Computed values

* kesterite Cu2ZnSnSe4 (I-4), -3% uniaxial strain along [001]: DFT (r2SCAN) (remark: without LO-TO splitting) highest zone-center phonon 226 cm⁻¹; vs measured: unstrained Cu2ZnSnSe4 (I-4): highest zone-centre phonon 236 cm⁻¹ (powder, Raman)